Calculated properties

Compound	Space group	Case	Theory	Remark	Largest spin moment on one atom [μB]	experiment
full-Heusler TaFe2Al	Fm-3m, cubic	Co_Fe defect, 1 in 16	revTPSS	-	0.604	-
ordered Ga0.5Al0.5P	P3m1, trigonal	v_Al (q = 0) defect (site 3 of 3), 36-atom cell	DFT (PBE)	-	0.206	-
Rb4AgFeF8	C2/m	-	DFT (r2SCAN)	not the ground state; doubtful: the moment doesn't fit the electron count, so bands are partly filled on this k-mesh	3.860	-
K4MnZnTe4	I222, orthorhombic	-	BLYP	-	4.162	-
Y3InN4	R-3m, rhombohedral	v_In (q = 0) defect, under +1.2% of biaxial strain in the (0001) plane ({111} on the underlying cubic axes), 32-atom cell	DFT (PBEsol)	-	0.121	-
CeNiAs	P63/mmc	-	DFT (r2SCAN)	-	0.808	-
ordered Hf0.25Zr0.75O2	P-4m2, tetragonal	Y_Zr defect (site 1 of 2), 16.7% Y	DFT (PBE)	-	0.089	-
manganese thiochromite (MnCr2S4)	I4_1/amd, tetragonal	-	DFT (PBE)	-	4.044	MnCr2S4 (Fd-3m): ordered moment 4.7 μB (for Mn, at 4.2 K, by neutron diffraction)